Calculated properties

1. potassium hexafluorobismuthate (KBiF₆) (R3̄, #148): DFT (r2SCAN) (remark: doubtful) harmonic average of the effective mass of holes over crystal directions 8.327 m0
2. Au₂CuIn₂ (C2/m, #12): DFT (r2SCAN) (remark: doubtful: it relaxed to a cell whose proportions differ from the given one's by over 8%) DOS within ~0.2 eV of E_F 0.299 states/eV per atom
3. AgAu₂CuIn₂ (P3m1, #156): OFR2 (remark: doubtful: it includes the strain energy of another functional's geometry) ΔH_f -0.02 eV/atom
4. Cs₂ZnCl₃F₂ (Amm2, #38), [010] axis strained uniaxially by +1%: DFT (r2SCAN) distance from Zn to its farthest first-shell neighbor 2.393 Å
5. Zr₂GeSb₃ (P4̄m2, #115): hybrid DFT (HSE06) theoretical band gap 0.00 eV
6. ZrSeS₄ (P2/m, #10): DFT (r2SCAN) (remark: doubtful: it includes the strain energy of another functional's geometry) ΔH_f -0.69 eV/atom
7. HfTi₂SiO₈ (Pmmn, #59): DFT (r2SCAN) ΔH_f -3.30 eV/atom
8. Nb₃ZnIn₂ (P4/mmm, #123), lattice parameters set to Zr₃ZnIn₂ values: DFT (PBEsol) elastic stiffness constant C44 60.35 GPa, ν_H 0.278, polycrystalline longitudinal sound velocity 4.142 km s⁻¹, S-wave velocity of the polycrystalline material 2.299 km s⁻¹, elastic-constant Debye temperature T_D 280.4 K
9. BaAgAl2 (R-3m): PET-OMat-S (machine-learned potential) ΔH_f -0.21 eV/atom
10. AgAlO2 (Pna21), +0.5% biaxial strain in the (001) plane: DFT (r2SCAN) volume per atom 12.8 A^3/atom [observed: unstrained AgAlO2 (Pna21): volume 12.73 Å³/atom (diffraction)]
11. Ti₂MoGe₆ (C222, #21), +1% (001) biaxial strain, out-of-plane dimension fixed: SevenNet-l3i5 (machine-learned potential) strain energy 2.904 meV atom⁻¹, average in-plane stress (tensile positive) 2.842 GPa
12. C₅H₈Te₃ (C2/c, #15): HSE06+D3 average distance from the Te site to its first coordination shell 2.091 Å
13. B20 MnSi (P213), +1% biaxial strain in the (110) plane: AM05 net magnetization 0.46 Bohr magnetons per atom [observed: unstrained MnSi (P213): saturation moment per atom 0.2 μB (below Curie temperature)]
14. Pt4Zr4CN (C2/m): hybrid DFT (HSE06) theoretical band gap 0.00 eV
15. TiZr8 (P6/mmm): DFT (PBEsol) minimum optical phonon frequency ω_min at the Γ point (imaginary modes negative) 73.11 cm-1
16. Ti₂Mo (C2/m, #12): SevenNet-l3i5 (machine-learned potential) ΔH_f -0.16 eV/atom